barium magnesium vanadium oxide (BaMg2V2O8) in I41/acd by DFT (r2SCAN) -> largest phonon frequency in the Brillouin zone 937 1/cm, DOS-weighted average phonon frequency ω_av 393 1/cm, T_D derived from the average phonon frequency 754 K, largest phonon band gap 265 1/cm, zero-point energy 73.1 meV atom⁻¹, heat capacity per unit mass at constant volume and 298 K 0.573 J g⁻¹ K⁻¹
Sc3GaO in Pm-3m by DFT (r2SCAN) -> largest phonon frequency in the Brillouin zone 518 1/cm, DOS-weighted average phonon frequency ω_av 241 1/cm, T_D derived from the average phonon frequency 461 K, largest phonon band gap 86 1/cm, zero-point energy 44.7 meV atom⁻¹, heat capacity per unit mass at constant volume and 298 K 0.496 J g⁻¹ K⁻¹
strontium manganese fluoride (Sr4MnF10) in I4/m by r2SCAN+U -> largest phonon frequency in the Brillouin zone 393 1/cm, highest Γ-point LO phonon wavenumber 393 1/cm, DOS-weighted average phonon frequency ω_av 217 1/cm, T_D derived from the average phonon frequency 417 K, largest phonon band gap 0 1/cm, zero-point energy 40.4 meV atom⁻¹
Cu1 H4 O12 S2 Tb2 in P21/c by DFT (r2SCAN) -> largest phonon frequency in the Brillouin zone 3763 1/cm, highest Γ-point LO phonon wavenumber 3762 1/cm, DOS-weighted average phonon frequency ω_av 688 1/cm, T_D derived from the average phonon frequency 1320 K, largest phonon band gap 2309 1/cm, zero-point energy 127.9 meV atom⁻¹
zirconium iron silicide (Zr2Fe3Si) in P63/mmc by DFT (r2SCAN) -> largest phonon frequency in the Brillouin zone 365 1/cm, DOS-weighted average phonon frequency ω_av 217 1/cm, T_D derived from the average phonon frequency 415 K, largest phonon band gap 35 1/cm, zero-point energy 40.3 meV atom⁻¹, heat capacity per unit mass at constant volume and 298 K 0.359 J g⁻¹ K⁻¹
barium praseodymium scandium oxide (BaPr2Sc2O7) in P42/mnm by DFT (r2SCAN) -> largest phonon frequency in the Brillouin zone 710 1/cm, DOS-weighted average phonon frequency ω_av 299 1/cm, T_D derived from the average phonon frequency 574 K, largest phonon band gap 79 1/cm, zero-point energy 55.7 meV atom⁻¹, heat capacity per unit mass at constant volume and 298 K 0.396 J g⁻¹ K⁻¹
MoO(P2O7) in C2/m by r2SCAN+rVV10 -> largest phonon frequency in the Brillouin zone 1363 1/cm, highest Γ-point LO phonon wavenumber 1362 1/cm, DOS-weighted average phonon frequency ω_av 516 1/cm, T_D derived from the average phonon frequency 989 K, largest phonon band gap 103 1/cm, zero-point energy 95.9 meV atom⁻¹
F4 Mo1 N2 in P-1 by r2SCAN+U+rVV10 -> largest phonon frequency in the Brillouin zone 2414 1/cm
tin iridium sulfide (SnIrS) in P21/c by DFT (r2SCAN) -> largest phonon frequency in the Brillouin zone 327 1/cm, DOS-weighted average phonon frequency ω_av 191 1/cm, T_D derived from the average phonon frequency 367 K, largest phonon band gap 21 1/cm, zero-point energy 35.6 meV atom⁻¹, heat capacity per unit mass at constant volume and 298 K 0.201 J g⁻¹ K⁻¹
Ge2 Hf1 O6 in C2/c by DFT (r2SCAN) -> largest phonon frequency in the Brillouin zone 996 1/cm, highest Γ-point LO phonon wavenumber 996 1/cm, DOS-weighted average phonon frequency ω_av 404 1/cm, T_D derived from the average phonon frequency 776 K, largest phonon band gap 70 1/cm, zero-point energy 75.2 meV atom⁻¹
Mg2SiO4 in P-3m1 by DFT (r2SCAN) -> largest phonon frequency in the Brillouin zone 1085 1/cm, highest Γ-point LO phonon wavenumber 1085 1/cm, DOS-weighted average phonon frequency ω_av 468 1/cm, T_D derived from the average phonon frequency 898 K, largest phonon band gap 143 1/cm, zero-point energy 87.1 meV atom⁻¹ [measured: Mg2SiO4 (olivine, Pnma): Debye temperature 768 K (single crystal, calorimetric, low-temperature heat capacity)]
As2 B1 Rb3 in C2/c by r2SCAN+rVV10 -> largest phonon frequency in the Brillouin zone 1025 1/cm, highest Γ-point LO phonon wavenumber 1025 1/cm, DOS-weighted average phonon frequency ω_av 164 1/cm, T_D derived from the average phonon frequency 315 K, largest phonon band gap 634 1/cm, zero-point energy 30.6 meV atom⁻¹